Computed values

With GGA-PBEsol, we obtain for scandium niobate in #65 (on the lattice of YNbO4) an average electron effective mass of 0.91 m_e. Calculations on GeSiO4 in P-421m with rigid-ion Morse (force field) yield a bulk elastic modulus of 290 GPa. With GGA-PBEsol, we obtain for Cu2GaScO4 in #164 (on the lattice of Cu2GaAlO4) a calculated direct band gap of 1.936 eV. Calculations on hcp iron in #194 (+3% uniaxial strain along [11-20], other dimensions held) with PET-OMAD-S (machine-learned potential) yield a lowest optical phonon frequency at Γ (imaginary shown as negative) of 240.8 1/cm. Calculations on otavite (cadmium carbonate) (-1.5% biaxial strain in the (10-10) plane) with GGA-PBE yield a V/N of 11.9 A^3/atom. Measurements on unstrained CdCO3 (R-3c) find a volume of 11.39 Å³/atom (diffraction). With AM05, we obtain for BeHg3Zn2S6 in #8 (remark: doubtful: it includes the strain energy of another functional's geometry) an E_form of -0.42 eV per atom. With GGA-PBE, we obtain for SnGeSi4 in #156 (+0.75% uniaxial strain along [1-100]) (remark: without LO-TO splitting) an ω_max(Γ) of 457 1/cm. With PBEsol+D3(BJ), we obtain for In7P4As3 in #8 (-1.2% biaxial strain in the (001) plane) a strain energy Es of 2.965 meV atom⁻¹ and a half-trace of the in-plane stress tensor (compression negative) of -1.534 GPa.